Computed values

CdMg$_{2}$Se$_{4}$Zn [Cm, #8] was studied in r²SCAN, where its ε(0) equals 8.

Within GGA-PBEsol, In5GaP6 [C222] is found to have a formation energy of -0.2 eV atom⁻¹.

BaPtZnGa2 [I-4m2] was studied in rMS-RPBEl, where its DOS within ~0.2 eV of E$_{F}$ equals 0.601 states/eV per atom.

Within GGA-PBEsol, AlGeLa$_{2}$ [Amm2, #38] is found to have a formation energy of -0.6 eV atom⁻¹.

Within HSEsol, CuGaSSe [Cc, #9] is found to have a theoretical E$_{g}$ of 1.8 eV. Experimentally, CuGaSSe (I-42d) has a band gap of 2.08 eV (experimental value quoted from Samanta).

Within GGA-PBEsol, Mn$_{2}$PtW [P4/mmm, #123] (+1.6% uniaxial deformation along [110], cell otherwise fixed) is found to have a DOS within ~0.2 eV of E$_{F}$ of 0.807 states/eV per atom, an average v$_{F}$ of 3.684 10⁵ m/s, a spin polarisation near the Fermi level of -36.45 %, a largest local spin magnetic moment μ$_{spin}$ of 1.213 μB, an elastic strain energy of 5.198 meV/atom and a uniaxial stress σ (positive in tension) of 7.833 GPa.

AsAuO$_{4}$Pb [P$\bar{1}$, #2] was studied in MACE-MPA-0 (machine-learned potential) (remark: doubtful: it relaxed to a cell whose proportions differ from the given one's by over 8%), where its average volume per atom equals 18 A^3/atom.

ZrSn2Ga [I4/mmm] was studied in WC, where its DOS within ~0.2 eV of E$_{F}$ equals 0.708 states/eV per atom and its average v$_{F}$ equals 4.484 10⁵ m/s.

Within GGA-PBEsol, CsH$_{2}$O$_{3}$PS [Cm, #8] is found to have an electron effective mass m* of 0.43 m0.

N$_{6}$Zn [C2, #5] was studied in HSE, where its lowest zone-center optical phonon frequency (negative if imaginary) equals 50.49 cm^-1.

Pt$_{2}$SrY [Amm2, #38] was studied in PET-MAD-S 1.6 (machine-learned potential), where its polycrystalline shear modulus in the Voigt-Reuss-Hill approximation equals 28.65 GPa, its Young's modulus (Voigt–Reuss–Hill average) equals 75.20 GPa, its Poisson's ratio (Hill) equals 0.313, its longitudinal acoustic velocity (polycrystalline average) equals 3.276 km/s, its transverse wave speed c$_{T}$ in a polycrystalline solid equals 1.711 km/s and its Debye temperature from elastic wave velocities equals 197.4 K.

KGeP [R3m] was studied in r2SCAN50, where its theoretical lowest direct band-gap energy E$_{dir}$ equals 3.936 eV.

Within AM05, Be$_{2}$CdS$_{2}$Se [Cmc2$_{1}$, #36] is found to have a formation energy of -0.8 eV atom⁻¹.

AuBaCd$_{2}$Zn [I4mm, #107] was studied in PET-MAD-S 1.6 (machine-learned potential), where its bulk modulus equals 49 GPa.

Within r2SCAN+rVV10, C$_{3}$GeNb$_{3}$Sn [Pmm2, #25] is found to have a formation energy of 0.2 eV atom⁻¹.

Within PET-MAD-S 1.6 (machine-learned potential), SrPdSi [P63/mmc] is found to have an average volume per atom of 24 A^3/atom.

Within GGA-PBEsol, CaZn2SeO6 [R-3] (on the lattice of CaZn2TeO6) is found to have a lowest zone-center optical phonon frequency (negative if imaginary) of 31.66 cm^-1, an average high-frequency dielectric constant of 4.293, an orientationally averaged refractive index in the long-wavelength limit of 2.072 and a birefringence (n$_{e}$ − n$_{o}$) of -0.209.

scheelite-type lutetium orthovanadate was studied in PET-OMAD-S (machine-learned potential), where its κ$_{l}$,avg (300 K) equals 1.772 W/(m K), its κ$_{L}$ (⊥ c, 300 K) equals 1.929 W/(m K), its phonon thermal conductivity along the c-axis at 300 K equals 1.459 W/(m K) and its isotropic average of the lattice thermal conductivity tensor at 300 K in the absence of isotopic disorder equals 1.773 W/(m K). Experimentally, LuVO4 (I41/amd) has a thermal conductivity of 7.5 W/(m K) (single crystal, along a, undoped, approximate literature average) and a thermal conductivity of 8 W/(m K) (single crystal, along c, undoped, approximate literature average).

Within rMGGAC, As$_{4}$BeCdGe$_{2}$ [I$\bar{4}$, #82] is found to have an electron effective mass m* of 0.24 m0.

Within HSE, MgB2O4 [Cccm] (remark: doubtful) is found to have an orientationally averaged effective hole mass (harmonic average) of 1.078 m0.

Li$_{2}$O$_{4}$SbTl [I$\bar{4}$2m, #121] was studied in HISS+SOC, where its theoretical E$_{g}$ equals 3.3 eV.

Within OFR2, CaGe$_{2}$In$_{2}$ [P$\bar{3}$m1, #164] is found to have a DOS within ~0.2 eV of E$_{F}$ of 0.119 states/eV per atom.

MgS$_{6}$Sr$_{5}$ [C2/m, #12] (uniaxial [010] strain of -1.2%) was studied in HSE, where its first-shell Mg bond distance (max.) equals 2.802 Å and its mean transverse strain ε$_{trans}$ equals 0.305 %.

titanium orthosilicate (TiSiO$_{4}$) [I$\bar{4}$m2, #119] was studied in r²SCAN, where its theoretical E$_{g}$ equals 2.5 eV.

Within optB88-vdW, GaIn$_{2}$N$_{3}$ [P$\bar{3}$m1, #164] is found to have a theoretical lowest direct band-gap energy E$_{dir}$ of 0.624 eV.

Within r²SCAN, AlBGaInSb$_{4}$ [Pm, #6] is found to have a formation energy of 0.1 eV atom⁻¹.

Within PET-MAD-S 1.6 (machine-learned potential), C$_{4}$MoTi$_{3}$ [I4/mmm, #139] is found to have a bulk modulus of 260 GPa.

AlNbW [Cmcm, #63] was studied in GGA-PBEsol, where its average volume per atom equals 16 A^3/atom.

Within HSE, Al$_{3}$MnRh$_{2}$ [P4/mmm, #123] (same cell size and shape as MnCo$_{2}$Al$_{3}$) (remark: doubtful; without LO-TO splitting) is found to have a maximum zone-center phonon frequency (no LO-TO splitting) of 416 cm^-1.

GeMg$_{2}$O$_{8}$SnZn$_{2}$ [C2/m, #12] was studied in r²SCAN, where its electron effective mass m* equals 0.28 m0.

Nb$_{2}$PtTa$_{2}$ [Cm, #8] (uniaxial [010] strain of +3.6%) was studied in HISS, where its average volume per atom equals 17 A^3/atom.

Within SevenNet-0 (machine-learned potential), Ba$_{2}$GeZn [Fm$\bar{3}$m, #225] (same cell size and shape as Ba$_{2}$ZnSn) (remark: without LO-TO splitting) is found to have a maximum zone-center phonon frequency (no LO-TO splitting) of 56 cm^-1.